Simulation summary

Calculations on HgZnSeTe (R3m) (+2% uniaxial strain along [11-20], other dimensions held) with HSE06 (remark: doubtful: it includes the strain energy of another functional's geometry) yield an elastic strain energy of 6.778 meV per atom. Calculations on chalcopyrite zinc tin phosphide with PBEsol yield a volume per atom of 22.3 Å³ per atom. With PBEsol, we obtain for rutile germanium dioxide (P4_2/mnm) (+2.25% shear strain between [110] and [001]) an average nearest-neighbor distance of 1.877 angstrom, a minimum first-shell coordination distance d_min of Ge of 1.869 angstrom and a largest Ge–ligand distance in the first coordination shell of 1.918 angstrom. With WC, we obtain for yttrium copper oxide (Y2CuO4) (I4/mmm) a density of electronic states g(E) within roughly 0.2 eV on either side of the Fermi level of 0.097 states/eV per atom. When Si3N4 (P63/m) is measured, the formation enthalpy is -828 kJ/mol (powder, 298.15 K, fluorine combustion calorimetry). With rSCAN, we obtain for β-Si3N4 (P63/m) (remark: doubtful: it includes the strain energy of another functional's geometry) an E_form of -1.34 eV per atom. Calculations on SSeSn2 (Amm2) with r2SCAN+rVV10 yield an E_form of -0.49 eV per atom. Calculations on a two-dimensional crystal of CNb2O2 (+2% biaxial strain in its plane) with MACE-MPA-0 (machine-learned potential) yield an elastic strain energy of 12.65 meV per atom and an average in-plane stress (tensile positive) of 5.670 N/m. Measurements on NiSi (Pnma) find a formation enthalpy of -21.41 kcal/mol, or -0.4642 eV/atom (298 K). Calculations on NiSi (Cmmm) with MACE-MPA-0 (machine-learned potential) yield an E_form of -0.28 eV per atom. Calculations on CrFePt2 intermetallic (Pmmm) with PBEsol yield a total magnetic moment per atom of 0.00 μB/atom. Calculations on Mn2Ni4MgGa intermetallic (R-3m) with MACE-MPA-0 (machine-learned potential) yield an E_form of -0.21 eV per atom. Calculations on Sr2TiNbO6 (P4/mmm) (+1.5% uniaxial strain along [100]) with PBE yield a volume per atom of 13.0 Å³ per atom. When WO3 (P21/c) is measured, the band gap is 2.7 eV (n-type). Calculations on tungsten trioxide (WO3) (Pm-3m) (-3% uniaxial strain along [111]) with PBE0@PBE yield a calculated bandgap energy of 2.76 eV. Calculations on Ga3AlP4 (Cm) with GFN1-xTB (tight binding) yield a volume per atom of 22.2 Å³ per atom. Calculations on Mg4S2SeTe (P3m1) (-4.5% biaxial strain in the (0001) plane) with rev-vdW-DF2 yield a calculated lowest direct bandgap of 0.867 eV. With PET-OMat-S (machine-learned potential), we obtain for As2Ga3InN2 (Amm2) a lowest optical phonon frequency at Γ (imaginary shown as negative) of 63.01 cm-1. With rigid-ion Morse (force field), we obtain for high quartz (silica) (+1% biaxial strain in the (10-10) plane) an elastic strain energy of 1.836 meV per atom and an average in-plane normal stress (+ tensile, − compressive) of 2.113 GPa. With LDA, we obtain for ScBN2 (Pmmn) (on the lattice of AlBN2) (remark: doubtful: the gap is so narrow that the bands may be inverted) a hole eff. mass (directional harmonic avg.) of 0.726 mₑ. In experiments on unstrained Ga2O3 (α (corundum), R-3c), the smallest direct gap is 5.3 eV. With HSE06@PBE, we obtain for alpha-Ga2O3 (R-3c) (+1% biaxial strain in the (0001) plane) a calculated lowest direct bandgap of 3.905 eV. Calculations on Pd2InAl3 intermetallic (Fmm2) with optB88-vdW yield a calculated bandgap energy of 0.00 eV. Calculations on ferroelectric lithium niobate (-3% uniaxial strain along [1-100], other dimensions held) with r2SCAN (remark: doubtful) yield a CBM effective mass of 1.14 mₑ. Calculations on Pb4SSeTe2 (Pm) with rev-vdW-DF2 (remark: doubtful) yield a hole eff. mass (directional harmonic avg.) of 0.145 mₑ. With PET-MAD-S 1.6+D3(BJ) (machine-learned potential), we obtain for SSb2Te2 (R3m) a volume per atom of 29.5 Å³ per atom. With revPBE, we obtain for NiAl4 intermetallic (C2/m) (at 15 GPa) a density of electronic states g(E) within roughly 0.2 eV on either side of the Fermi level of 0.342 states/eV per atom. Calculations on Zn2SSe (P3m1) (at 1 GPa) with PBE yield a (V − V0)/V0 of -1.542 %. Calculations on cesium lithium yttrium fluoride (Cs2LiYF6) (Fm-3m) with r2SCAN yield a calculated lowest direct bandgap of 8.512 eV. With SCAN, we obtain for tin molybdenum sulfide (SnMoS4) (Imma) a volume per atom of 22.3 Å³ per atom. With HSE06, we obtain for BaBr2ClCs (P4/mmm) (on the lattice of CsPbClBr2) a calculated bandgap energy of 5.55 eV. When TiO2 (P42/mnm) is measured, the volume is 10.41 Å³/atom (diffraction). Calculations on TiO2 (Pnma) with GFN1-xTB (tight binding) (remark: doubtful: it relaxed to a cell whose proportions differ from the given one's by over 8%) yield a volume per atom of 14.8 Å³ per atom. In the lab, Ba (Im-3m) shows a bulk modulus of 10.5 GPa (isothermal). Calculations on Ba (Im-3m) with LDA yield a compression modulus of 12 GPa. Calculations on strontium aluminum tin oxide (SrAl2SnO6) (R32) with revPBE yield a CBM effective mass of 0.26 mₑ. Calculations on CIn2OTi4 (P-3m1) (-1.5% biaxial strain in the (0001) plane) with PBEsol yield a cell length a of 3.045 angstrom, a lattice parameter c of 14.02 angstrom, a volumetric mass density of 6.624 g/cm^3, an average nearest-neighbor distance of 2.301 angstrom, a minimum first-shell coordination distance d_min of O of 2.097 angstrom and a largest O–ligand distance in the first coordination shell of 2.097 angstrom. With PBE, we obtain for gold tin antimonide (AuSn8Sb) (C222) a volume per atom of 28.3 Å³ per atom.